TeSeO6 (R-3) (+1.2% uniaxial strain parallel to [0001]) was studied in rev-vdW-DF2, where its computed smallest direct gap equals 0.632 eV.
FeMgO4 (Pnc2) was studied in MACE-MPA-0 (machine-learned potential), where its volume equals 10.7 Å³/atom.
Sn2S (P6_3/mmc) was studied in HSE12, where its density of states within about 0.2 eV of the Fermi level equals 0.264 states/eV per atom.
Within PBEsol+SOC, CuAg (Fd-3m) (remark: doubtful) is found to have a density of states within about 0.2 eV of the Fermi level of 0.317 states/eV per atom.
Within r2SCAN0, Sn6SeTe5 (C2/m) (on the lattice of Pb6SeTe5) is found to have a computed band gap of 0.95 eV.
Cs2AuF (R-3m) was studied in DFT-PBEsol, where its elastic Debye temperature equals 106.2 K.
Within BEEF-vdW, gallium orthoniobate (GaNbO4) (F-43m) is found to have a shear modulus (Hill average) of 15.71 GPa, a Young's modulus (Hill average) of 44.38 GPa, an elastic constant C11 of 98.51 GPa, an elastic constant C12 of 78.06 GPa and an elastic constant C44 of 20.95 GPa.
Within SCAN, Ti2TaAl5 (Pmmm) is found to have a volume of 15.8 Å³/atom.
Within PBEsol+D3(BJ), Al8CdMgSr2 (Immm) (remark: doubtful: it includes the strain energy of another functional's geometry) is found to have an energy of mixing from SrMgAl4 and SrCdAl4 in the P6/mmm structure of 0.905 meV/atom.
Within DFT-PBEsol, VWS3Se (P3m1) (under biaxial strain of +1.5% in the (0001) plane) is found to have a net moment of 0.12 μB/atom.
RuTi5 (Cmmm) (+2% uniaxial strain parallel to [100]) was studied in CHGNet 0.3.0 (machine-learned potential) (remark: doubtful: it relaxed to a cell whose proportions differ from the given one's by over 8%), where its energy relative to the unstrained cell equals 1.199 meV/atom and its uniaxial stress, positive in tension equals 1.167 GPa.
PdMgSrGe2 (I-4m2) was studied in PET-OMat-S (machine-learned potential), where its elastic constant C44 equals 44.49 GPa, its Poisson's ratio (Hill average) equals 0.253, its longitudinal speed of sound in a polycrystal equals 4.398 km/s, its transverse speed of sound in a polycrystal equals 2.529 km/s and its elastic Debye temperature equals 301.8 K.
PtCo3Sc2 (R-3m) was studied in SevenNet-l3i5 (machine-learned potential), where its volume equals 14.8 Å³/atom.
Zn3HgMgTe5 (R3m) was studied in r2SCANh, where its computed smallest direct gap equals 1.415 eV.
Within rigid-ion Morse (force field), ZnMg3O4 (Cmmm) (+3.6% (001) biaxial strain, out-of-plane dimension fixed) is found to have an energy relative to the unstrained cell of 28.49 meV/atom and a mean in-plane stress, positive in tension of 12.32 GPa.
boron orthophosphate (BPO4) (F-43m) was studied in DFT-PBEsol, where its volume equals 13.4 Å³/atom. Measurements on BPO4 (P3121) find a volume of 9.48 Å³/atom (diffraction).